Computed values

Q: What does PET-MAD-S 1.6 (machine-learned potential) give for ordered LiInS1.5Se0.5 (C2)?
A: The volume is 23.6 A^3/atom.

Q: What does r²SCAN give for GaCuAu4 (Cmmm)?
A: The volume is 16.1 A^3/atom.

Q: What does OFR2 give for AlHf2C (R-3m)?
A: The volume is 16.3 A^3/atom.

Task: estimate the LDA result for HfSnO3 (R3m).
Answer: volume 13.8 A^3/atom

Task: estimate the r²SCAN+D3(BJ) result for HgNa2Cl4 (Cmmm).
Answer: volume 24.4 A^3/atom

Q: What does PBEsol give for CsCl-type KH (-1.2% biaxial strain in the (001) plane)?
A: The volume is 18.1 A^3/atom.
When unstrained KH (Fm-3m) is measured, the volume is 23.15 Å³/atom (diffraction).

Task: estimate the PBEsol result for Al2Ca3Te6 (R3).
Answer: volume 36.6 A^3/atom

Task: estimate the SevenNet-l3i5 (machine-learned potential) result for SnPtCa (P4/nmm).
Answer: volume 25.4 A^3/atom

Task: estimate the PBEsol result for Ga2AlLi3O6 (P-31m).
Answer: volume 8.8 A^3/atom

Q: What does optPBE-vdW give for Al2GaBP4 (P3m1)?
A: The volume is 18.8 A^3/atom.

Task: estimate the r²SCAN result for Ru2CaGeP (I4mm).
Answer: volume 16.9 A^3/atom

Q: What does r²SCAN give for W3Nb (P4/mmm)?
A: The volume is 16.3 A^3/atom.